Compound  Space group  experimental value  Theory  Result
ScHfInGa  P4mm  -  r²SCAN  unscreened plasma energy of free electrons 4.31 eV; least unscreened plasma energy over polarisations 3.10 eV; lowest plasmon 14.18 eV; sunlight absorbed by an opaque piece 46 %; daylight through a 10 nm film 24 %; width of hyperbolic range 0.00 eV
TaTe2  #62  TaTe2 (C2/m): plasma energy = 2.83 eV (in the basal plane, 300 K, ab-plane reflectance)  r2SCAN+rVV10  unscreened plasma energy of free electrons 2.61 eV; least unscreened plasma energy over polarisations 1.60 eV; lowest plasmon 18.62 eV; sunlight absorbed by an opaque piece 58 %; daylight through a 10 nm film 46 %; width of hyperbolic range 0.00 eV
Ba2Au3Sn  #25  -  r²SCAN  unscreened plasma energy of free electrons 3.45 eV; least unscreened plasma energy over polarisations 2.81 eV; lowest plasmon 3.12 eV; width of clear window above plasmon 0.00 eV; plasmonic quality −ε1/ε2 at 633 nm 0.22; sunlight absorbed by an opaque piece 48 %
CaYZn2  #225  -  r²SCAN  unscreened plasma energy of free electrons 4.97 eV; lowest plasmon 12.32 eV; sunlight absorbed by an opaque piece 41 %; daylight through a 10 nm film 32 %; mean interband ε2 from 800 to 2500 nm 20